First-principles data

crystal & space group & system & theory & result & measured \\
\hline
Rb4ZnCdPbSn & Cm & - & PBEsol & heat of formation -0.14 eV atom⁻¹ & - \\
vanadium monoboride (VB) & Pnma & - & r2SCAN & heat of formation -0.90 eV atom⁻¹ & VB (Cmcm): formation enthalpy -33.1 kcal/mol, or -0.718 eV/atom (298 K) \\
IrPtAl2 & R-3m & 2 + 2 superlattice & PET-MAD-S 1.6 (machine-learned potential) & atomic volume 14.0 Å³ per atom & - \\
NbCd3 & Pm-3m & - & vdW-DF-cx & atomic volume 19.0 Å³ per atom & volume 18.72 Å³/atom (diffraction) \\
Nb2SeS & Pmm2 & (3,3) superlattice & PBEsol & heat of formation -0.87 eV atom⁻¹ & - \\
Y2Co4SiGe & Amm2 & (1,1) superlattice & SevenNet-0 (machine-learned potential) & atomic volume 15.9 Å³ per atom & - \\
Pt2Pd2Fe3Co3 intermetallic & Pmn2_1 & (2,2) superlattice & r2SCAN & net magnetic moment μ 1.58 μB per atom & - \\
CoNi intermetallic & P4/nmm & - & PBEsol & DOS within ~0.4 eV of E_F 1.188 states/eV per atom; spin polarisation of the electronic states near the Fermi level -61.07 %; maximum local spin moment 1.617 μ_B & CoNi (Fm-3m): ordered moment 1.8 μB (for Co, neutron diffraction) \\